{"compound": "NbSiC2", "space_group": "P63mc, hexagonal", "method": "PBE", "unit-cell edge length a [Å]": 3.207, "unit cell dimension c [Å]": 11.14}
{"compound": "LiNaI6O16", "space_group": "P-4, tetragonal", "method": "r²SCAN", "atomic volume [Å3/atom]": 15.5}
{"compound": "SiSn", "space_group": "P3m1, trigonal", "method": "SCAN", "average DOS within approximately ±0.4 eV of the Fermi level [states/eV per atom]": 0.141}
{"compound": "In2CuLiF8", "space_group": "C2/m, monoclinic", "method": "PBEsol", "mean bond length at the Cu site for 2-fold coordination [Å]": 2.059, "mean bond length at the Li site for 2-fold coordination [Å]": 1.973}
{"compound": "InI", "space_group": "Cmcm", "system": "(010) surface, 6.2 Å film", "method": "PBEsol", "ionization energy [eV]": 4.66}
{"compound": "gallium arsenide(0001) surface", "space_group": "R-3m, rhombohedral", "system": "20.0 Å thick film", "method": "PBEsol", "E_vac − EF [eV]": 4.30, "measured": "GaAs (zincblende, F-43m): work function = 4.71 eV"}
{"compound": "wurtzite LiBr", "space_group": "P63mc", "system": "Ag substituting for Li, 1 in 18", "method": "r²SCAN", "remark": "doubtful", "unit-cell edge length a [Å]": 4.158}
{"compound": "Mn2CaSb2", "space_group": "P-3m1, trigonal", "system": "with -2.4% equibiaxial strain parallel to (0001) in the ordered crystal's frame", "method": "PBEsol", "unit-cell edge length a [Å]": 4.251, "unit cell dimension c [Å]": 7.532, "measured": "unstrained Mn2CaSb2 (P-3m1): a = 4.536, c = 7.493 Å (single crystal, single-crystal XRD)"}
{"compound": "CsCl-type RhMg", "system": "Va_Mg^×, in the magnesium-rich limit, using a cell of 32 atoms", "method": "LDA", "remark": "doubtful: it includes the strain energy of another functional's geometry", "defect formation enthalpy ΔHf [eV]": 4.33}
{"compound": "InAlSc4N6", "space_group": "Cmmm, orthorhombic", "system": "Va_N^× (site 2 of 4), 24-atom supercell, elemental reference states", "method": "PET-OMat-S (machine-learned potential)", "defect formation enthalpy ΔHf [eV]": 1.69}
{"compound": "magnesium indium selenide", "space_group": "R-3m, rhombohedral", "system": "atomically thin sheet, 2-layer stack", "method": "rev-vdW-DF2", "ionization energy [eV]": 5.50}
{"compound": "TlRbO(100) surface", "space_group": "P4/nmm, tetragonal", "system": "12.7 Å thick film", "method": "LAK", "ionization energy [eV]": 3.65}